Calculated properties

CsPtO₆I (P312, No. 149) was studied in GGA-PBEsol (remark: doubtful), where its calculated band gap equals 1.92 eV.
Within HSE, SrAg₃Al₂ (P6/mmm, No. 191) (+1.5% uniaxial strain along [0001]) is found to have a calculated band gap of 0.00 eV.
B2 ruthenium aluminide (+0.8% biaxial strain in the (110) plane) was studied in TASK, where its calculated band gap equals 0.00 eV. When unstrained RuAl (Pm-3m) is measured, the band gap is 0 eV (metallic, no gap).
Within DD-RSH-CAM+SOC, PbZn₂O₃ (Immm, No. 71) is found to have a calculated band gap of 3.01 eV.
γ′-trinickel aluminide (Pm3̄m, No. 221) (-0.8% uniaxial strain along [111]) was studied in HSE, where its calculated band gap equals 0.00 eV. Experiment gives unstrained Ni3Al (Cu3Au type, Pm-3m) a band gap of 0 eV (a metal, no gap).
Mo₄Ru₆CoNi (Cm, No. 8) (-1.5% uniaxial strain along [001]) was studied in HISS, where its calculated band gap equals 0.00 eV.
Within vdW-DF3-opt2, MgTaRuPt (F4̄3m, No. 216) is found to have a calculated band gap of 0.00 eV.
U2O2Te (I4/mmm) was studied in HSE (remark: doubtful), where its calculated band gap equals 0.00 eV.
Ge₂H₆O₂Se (Cmcm, No. 63) was studied in HSE06+D3, where its calculated band gap equals 3.84 eV.
Sm₂YMn₄Sn₄ (Immm, No. 71) was studied in HSE, where its calculated band gap equals 0.00 eV.
Within sX-LDA, SnSi₄ (Imm2, No. 44) is found to have a calculated band gap of 0.23 eV.
MgScAlTe₄ (I4̄, No. 82) (-0.5% uniaxial strain along [110]) was studied in GLLB-SC, where its calculated band gap equals 2.62 eV.